crystal  symmetry  case  theory  remark  result  measured
MgAl2O4  R3m  -1.5% biaxial strain in the (0001) plane  rigid-ion Morse (force field)  -  volume per atom 9 Å³ per atom  unstrained MgAl2O4 (Fd-3m): volume 9.87 Å³/atom (diffraction)
Cu2InAlO4  P-3m1  -  DFT-PBEsol  -  volume per atom 12 Å³ per atom  -
Sn4S7Te  P3m1  +3% biaxial strain in the (0001) plane  r2SCAN+D3(BJ)  -  a-axis length 3.815 Å; unit cell dimension c 23.73 Å; crystallographic density Dx 4.590 g cm⁻³; ⟨dNN⟩ 2.638 Å; shortest Te–neighbor distance in the first coordination shell 2.900 Å; maximum first-shell Te–neighbour separation r_max 2.900 Å  -
Hf2ZrTiO8  Pm  +3% biaxial strain in the (010) plane  DFT-PBEsol  doubtful  strain energy per atom 20.14 meV/atom  -
GeSiCSn  P3m1  -  DFT (r2SCAN)  -  E_f 0.5 eV per atom  -
TaNb5Sb6  Cm  -  DFT (LDA)  -  E_f -0.2 eV per atom  -
Cd2HfSnO6  P4/m  -  DFT-PBEsol  -  E_f -1.9 eV per atom  -
Fe4CoNi2  R-3m  -  DFT-PBE  -  density of states within about 0.2 eV of the Fermi energy 1.134 states/eV per atom; degree of spin polarisation around EF -72.51 %; largest single-site spin moment (m_max) 2.778 μB  -
CaIn2  P63/mmc  +0.5% biaxial strain in the (10-10) plane  DFT-PBEsol  -  density of states within about 0.2 eV of the Fermi energy 0.170 states/eV per atom; strain energy per atom 0.315 meV/atom; avg. in-plane stress (+ = tension) 0.419 GPa  -
TiGe3Si2N8  Pm  -  PET-MAD-S 1.6 (machine-learned potential)  -  Voigt–Reuss–Hill shear modulus 75.24 GPa; isotropic Young's modulus in the Voigt–Reuss–Hill (VRH) scheme 199.8 GPa; Voigt-Reuss-Hill Poisson ratio ν_VRH 0.328; longitudinal acoustic velocity (polycrystalline average) 8.239 km s⁻¹; S-wave velocity of the polycrystalline material 4.170 km s⁻¹; Debye temperature ΘD from the average sound velocity 609.6 K  -
Mn3Al4O6F6  I-43m  -  PBE+U  -  a-axis length 8.408 Å  -
GeSb2Te4  -  sheet  DFT (r2SCAN)  -  calculated band gap 0.6 eV  -
ScRuGe  P-62m  -  DFT (LDA)  -  density of states within about 0.2 eV of the Fermi energy 0.305 states/eV per atom  -
PtTl4  Im-3m  -  DFT (r2SCAN)  doubtful  density of states within about 0.2 eV of the Fermi energy 0.635 states/eV per atom  -
HgHfNSb  P3m1  -  DFT-PBE  doubtful  a-axis length 4.266 Å; unit cell dimension c 6.479 Å; Hf-site bond distance averaged over the first neighbor shell 1.936 Å  -
Ho6Fe16Pd7  Fm-3m  -  DFT-PBE  -  a-axis length 12.35 Å  -
LaSm  R-3m  -  DFT-PBEsol  -  density of states within about 0.2 eV of the Fermi energy 5.023 states/eV per atom; average Fermi velocity 0.959 10⁵ m/s; degree of spin polarisation around EF 69.78 %; largest single-site spin moment (m_max) 5.808 μB  -
KBaZrNbO6  F-43m  -  DFT (LDA)  -  calculated minimum direct band gap 2.324 eV  -
lanthanum yttrium oxide  P3m1  -1.2% biaxial strain in the (11-20) plane  DFT-PBE  -  strain energy per atom 2.198 meV/atom; avg. in-plane stress (+ = tension) -1.812 GPa  -
Hf3S2Se3Te  P3m1  +2.4% biaxial strain in the (0001) plane  PBE+D3(BJ)  -  density of states within about 0.2 eV of the Fermi energy 0.131 states/eV per atom; strain energy per atom 10.01 meV/atom; avg. in-plane stress (+ = tension) 2.688 GPa  -
tungsten(VI) oxide  P-421m  -1.2% biaxial strain in the (001) plane  DFT-PBE  doubtful  hole eff. mass (directional harmonic avg.) 1.670 mₑ  -
trigonal Se  P3121  -  PET-MAD-S 1.6 (machine-learned potential)  -  stiffness matrix element C44 7.30 GPa; Voigt-Reuss-Hill Poisson ratio ν_VRH 0.250; longitudinal acoustic velocity (polycrystalline average) 1.823 km s⁻¹; S-wave velocity of the polycrystalline material 1.052 km s⁻¹; Debye temperature ΘD from the average sound velocity 110.5 K  C44 18.3 GPa (at room temperature, on a single crystal), Poisson's ratio 0.27 (from measured elastic constants, ultrasonic), longitudinal speed of sound 3350 m/s (293 K), Debye temperature 151.7 K (hexagonal, calorimetric); Se (amorphous): transverse speed of sound 0.96 km/s (290 K)
Be3ZnO3Se  Pm  -  AM05  doubtful  hole eff. mass (directional harmonic avg.) 0.440 mₑ; Voigt–Reuss–Hill shear modulus 52.13 GPa; isotropic Young's modulus in the Voigt–Reuss–Hill (VRH) scheme 134.8 GPa  -
alpha-sodium azide  -  at 6 GPa  GLLB-SC  -  calculated minimum direct band gap 6.921 eV  -
BaPbSn2O6  P4/mmm  -  MACE-MPA-0 (machine-learned potential)  without LO-TO splitting  highest optical phonon frequency at Γ 664 cm-1  -
Ge2As2Te5  P-3m1  P-3m1 order with 0% unlike pairs  vdW-DF  doubtful: it includes the strain energy of another functional's geometry  energy relative to the P-3m1 ordering with 29% unlike pairs 34.13 meV/atom  -
TaNSe  P21/c  -  WC  doubtful: it includes the strain energy of another functional's geometry  E_f -0.8 eV per atom  -
PtCoAl  P3m1  -  r2SCAN+rVV10  doubtful: it includes the strain energy of another functional's geometry  E_f -0.3 eV per atom  -
AuAsO2  R-3m  on the lattice of AuSbO2  DFT-PBE  doubtful  density of states within about 0.2 eV of the Fermi energy 0.067 states/eV per atom  -
LiNbO3-type magnesium metasilicate  -  -1.6% uniaxial strain along [1-100]  DFT-PBEsol  without LO-TO splitting  highest optical phonon frequency at Γ 840 cm-1  unstrained MgSiO3 (R-3): highest zone-centre phonon 802 cm⁻¹ (powder, 293 K, Raman spectroscopy)
ScInGa2O6  R3  -0.5% biaxial strain in the (0001) plane  DFT (LDA)  -  (0001) out-of-plane strain 0.488 %  -
Y2GaInN4  I-4m2  -  MS2  -  calculated minimum direct band gap 1.897 eV  -